DFT results

r²SCAN run on Sc3TaOs4(100) [No. 229] finished: specific surface energy = 2.79 J/m²
perturbation theory (r²SCAN) run on Sr3(BO3)As [No. 194] finished: high-frequency dielectric constant ε_∞ used in the AMSET calculation = 4.5
r²SCAN+rVV10 run on Y7Ga2Te2 [Imm2] (remark: the magnetic order is undecided) finished: net spin moment = 0.00 Bohr magnetons per atom
r²SCAN run on Ag2HgGeSe3S(101) [No. 1] (remark: perhaps lowered by a distortion) finished: specific surface energy = 0.32 J/m²
r²SCAN+rVV10 run on rocksalt tin selenide finished: ΔH_f = -0.44 eV atom⁻¹ [observed: SnSe (SOL-B): formation enthalpy = -0.49 eV/atom (298 K)]
r²SCAN run on Nb3SiC [No. 63] finished: density = 7.35 g/cm^3, formation energy ΔE_cp relative to the most competing phases = -1 meV/atom, cohesive energy = 7.01 eV atom⁻¹, DOS(E_F) = 0.44 per eV per atom
r²SCAN+U run on SrV2O6 (strontium metavanadate) [No. 15] finished: cell volume per atom = 17.7 Å3/atom [observed: SrV2O6 (Pnma): volume = 12.49 Å³/atom (diffraction)]
PBEsol, on the structure from r²SCAN0, of the electrons alone, at long wavelengths run on Lu2MgS4 thiospinel finished: PBEsol refractive index = 2.381, birefringence at the GGA-PBEsol level = 0.000